Computed values

Calculations on hexagonal GaN with GGA-PBE (remark: without LO-TO splitting) yield an ω_max(Γ) of 656 cm^-1. In experiments on GaN (P63mc), the highest zone-centre phonon is 692 cm⁻¹ (300 K, inelastic x-ray scattering).

Calculations on K₅AuCO (space group R3m) with SevenNet-0 (machine-learned potential) (remark: without LO-TO splitting) yield an ω_max(Γ) of 507 cm^-1.